First-principles data

## polar orthorhombic (Pca21) ZrO2 with Al on 6.25% of the cation sites and compensating vacancies on 1.56% of the O sites, (001) film at -1% biaxial strain, one quasi-random Zr30Al2O63 cell
r²SCAN results
remark: not checked against measurements
a-axis lattice constant: 5.223 Å
b-axis lattice constant: 5.004 Å
unit-cell edge c: 5.112 Å

## B1-phase AlN with Yb occupying 8.33% of cation sites, cell and ions relaxed to zero stress, single Al44Yb4N48 SQS cell
r²SCAN results
remark: not checked against measurements
a-axis lattice constant: 4.124 Å

## Pd5ZnP [P4/mmm]
r²SCAN results
cell parameter a: 3.8918 Å
unit-cell edge length c: 6.8036 Å

## wz-GaN:Mg,Ta with 25% Mg and 12.5% Ta as percentages of all cation sites, cell and ions relaxed to zero stress, single Ga30Mg12Ta6N48 SQS cell
DFT-LDA results
remark: not checked against measurements
a-axis lattice constant: 3.235 Å
unit-cell edge c: 5.178 Å

## zinc blende Zn0.67Mg0.33O with uncompensated vacancies on 2.08% of the O sites, stress-free, one quasi-random Zn32Mg16O47 cell
GGA-PBEsol results
remark: not checked against measurements
a-axis lattice constant: 4.538 Å

## fcc-Cu0.75Zn0.25 random alloy
r²SCAN results
lattice parameter (a): 3.628 Å
average bond length between copper atoms: 2.558 Å
mean Cu-Zn bond distance: 2.566 Å
average bond length between zinc atoms: 2.628 Å

## C14 Laves phase ScRe2
r²SCAN results
cell parameter a: 5.265 Å
unit-cell edge length c: 8.566 Å
expt.: a = 5.27, c = 8.59 Å (MgZn2 type)

## polar orthorhombic (Pca21) ZrO2 with Ce on 18.8% of the cation sites, stress-free, one quasi-random Zr26Ce6O64 cell
HSE results
remark: not checked against measurements
a-axis lattice constant: 5.318 Å
b-axis lattice constant: 5.136 Å
unit-cell edge c: 5.160 Å

## C15 ZrNi2
r²SCAN results
remark: the lattice has imaginary phonons at 295 K in one or more functionals
cell parameter a: 6.913 Å
expt.: a = 6.902 Å (polycrystal, powder XRD)

## YHg [Pm-3m, No. 221]
RPBE results
cell parameter a: 3.769 Å
expt.: a = 3.682 Å (CsCl type, 298 K)

## polar orthorhombic (Pca21) Hf0.5Zr0.5O2, (101) thin film under +1% biaxial strain, one quasirandom Hf16Zr16O64 supercell
DFT-LDA results
remark: not checked against measurements
a-axis lattice constant: 5.199 Å
b-axis lattice constant: 5.047 Å
unit-cell edge c: 5.018 Å

## random wurtzite Al0.667Sc0.333N alloy
r²SCAN results
lattice parameter (a): 3.265 Å
lattice constant c: 5.006 Å
mean Al-N bond distance: 1.911 Å
mean N-Sc bond distance: 2.081 Å

## wurtzite GaN with Zn on 25% of the cation sites and Si on 25% of the cation sites, stress-free, one quasi-random Ga24Zn12Si12N48 cell
DFT-LDA results
remark: not checked against measurements
a-axis lattice constant: 3.108 Å
unit-cell edge c: 5.067 Å

## 180° polarization domain wall on (10-10) in wurtzite-structure Al0.750Ga0.250N, zigzag-type IDB*, one random solid-solution snapshot, N = 216 sites
r²SCAN+rVV10 results
a-axis lattice parameter (single domain): 3.121 Å
c-axis lattice parameter (single domain): 5.031 Å

## wurtzite AlN with In on 8.33% of the cation sites and La on 8.33% of the cation sites, stress-free, one quasi-random Al40In4La4N48 cell
r²SCAN+rVV10 results
remark: not checked against measurements
a-axis lattice constant: 3.209 Å
unit-cell edge c: 5.141 Å

## a random zinc-blende Cd0.5Zn0.5Te alloy
r²SCAN results
lattice parameter (a): 6.333 Å
mean Cd-Te bond distance: 2.824 Å
mean Te-Zn bond distance: 2.667 Å